DFT results

formula; symmetry; observed; theory; volume [Å³ per atom]
Si-XII; -; Si (Fd-3m): volume 20.02 Å³/atom (diffraction); DFT-PBE; 18.3
trigonal TaNbN; P3m1; -; DFT-PBEsol; 13.3
InGaAl2O6; P1; -; SevenNet-0 (machine-learned potential); 11.1
monoclinic ordered Mg0.5Zn0.5Al4HfN6; Cm; -; PET-OMAD-S (machine-learned potential); 11.4
trigonal ordered CdSe0.5Te0.5; P3m1; -; DFT (LDA); 30.3
corundum-type Rh2O3; -; -; DFT (LDA); 10.2
MgSn3O4; Pmm2; -; rev-vdW-DF2; 17.9
monoclinic ordered Sn0.75Ge0.25; Cc; -; PET-OMAD-S (machine-learned potential); 28.5
ZrWTe8; P422; -; DFT-PBEsol; 28.9
ThPdSn; F-43m; -; PET-OMat-S (machine-learned potential); 26.2
cubic ordered Mg0.75Zn0.25Se; P-43m; -; DFT-PBEsol; 25.2
tetragonal Mg3SSe2; I-4m2; -; SevenNet-l3i5+D3(BJ) (machine-learned potential); 24.6